hafnium telluride (HfTe4) in #11, (001) surface | r2SCAN+rVV10 | ionization potential 4.63 eV
ZrVO4 in P2/c | r2SCAN+rVV10, without spin-orbit coupling, averaged at 300 K, over all directions | mean hole mass 2.33 mₑ
calcium gallium oxide (Ca2Ga2O5) in #46 | r2SCAN+rVV10 | energy of formation -2.69 eV per atom
chalcopyrite ZnSiAs2 in I-42d | r2SCANh | volume 21.4 Å³ per atom
Cd2ZnTe3 in Cc | r2SCAN meta-GGA | net moment 0.00 μB per atom
hexagonal perovskite Ta4Ba5O15 | HSE06 hybrid DFT | calculated band gap 4.51 eV [expt.: band gap 3.9 eV (layered perovskite type, powder)]
calcium ruthenium silicide (CaRuSi2) in #11, (001) surface | the study of adsorption in HSE06+D4 (starting from r2SCAN's structures) | adsorption energy of H by HSE06+D4 -0.14 eV | adsorption energy of N by HSE06+D4 -0.88 eV | adsorption energy of H less that of N by HSE06+D4 0.733 eV
InSbSe3 in #62 | G0W0 from r2SCAN (with r2SCAN's spin-orbit coupling added) | calculated least direct gap by G0W0 with spin-orbit coupling 1.82 eV | calculated excess of the least direct gap over the band gap by G0W0 with spin-orbit coupling 0.18 eV
intermetallic LuNiRu(121) surface in #74, spin polarisation off | r2SCAN meta-GGA | work function 3.78 eV
hafnium nickel silicide (Hf2Ni2Si3) in #63, (010) surface, spin polarisation off | r2SCAN meta-GGA | work function 4.37 eV
niobium boride (NbB) in #194 | r2SCAN meta-GGA | net moment 0.00 μB per atom
intermetallic Co4Ni3 in #176 | DFT (PBEsol) | mean energy of a set of vacancies 1.91 eV
hcp Y in P63/mmc, (10-12) surface | r2SCAN meta-GGA | work function 2.96 eV [expt.: Y (P63/mmc): work function 3.1 eV (photoelectric measurement)]
In2SeS2 in #9 | r2SCAN meta-GGA | density 4.43 g/cm³ | energy above competing phases 34 meV/atom | cohesive energy 3.35 eV/atom
Hg2MgSe2S in #36 | HSE06+D3 | calculated band gap 1.35 eV
Mn2Co3Si in P-3m1 | r2SCAN meta-GGA | root-mean-square Fermi velocity 5.01 10⁵ m/s | plasma frequency along a 3.36 eV | plasma frequency along b 3.36 eV | plasma frequency along c 3.97 eV
TbSnGe in Cmcm, (041) surface | r2SCAN+rVV10 | work function 4.39 eV
Pr2Sn2O7 in Fd-3m, (211) surface, atoms: as cut | r2SCAN+rVV10 (remark: 4f levels left out) | semilocal ionisation energy 5.53 eV | semilocal electron affinity 2.00 eV
AlZr4N3 in P63/mmc | r2SCAN meta-GGA | volume 14.2 Å³ per atom
epsilon-Cu3Sb in Pmmn | DFT (PBEsol) | shear modulus 26 GPa | Young's modulus 72 GPa
intermetallic Ta2Mo3(107) surface in #139 | r2SCAN+rVV10 | surface energy 3.52 J/m²
HfNF in #14 | HSE06 hybrid DFT | net moment 0.00 μB per atom
Sr2Sb2O7 in #74 | the study of doping limits (r2SCAN, against HSE06's band edges) | n-type doping limit below the conduction-band bottom -0.94 eV | p-type doping limit above the valence-band top 0.81 eV
Sr2SiTe2S2 in #11 | HSE06 hybrid DFT | calculated least direct gap 2.13 eV